First-principles data

1. WRe7 [Pmmm, no. 47]: PET-OMat-S (machine-learned potential) modulus of rigidity (Hill average) 139.1 GPa, Young's modulus (Voigt–Reuss–Hill average) 365.7 GPa, νH 0.314, polycrystalline longitudinal sound velocity 5.039 km s⁻¹, aggregate shear-wave velocity VS 2.623 km s⁻¹, Debye characteristic temperature from elastic data 352.2 K
2. B2 LaMg: r2SCAN atomic volume 31.5 A^3/atom [experiment: volume 31.29 Å³/atom (diffraction)]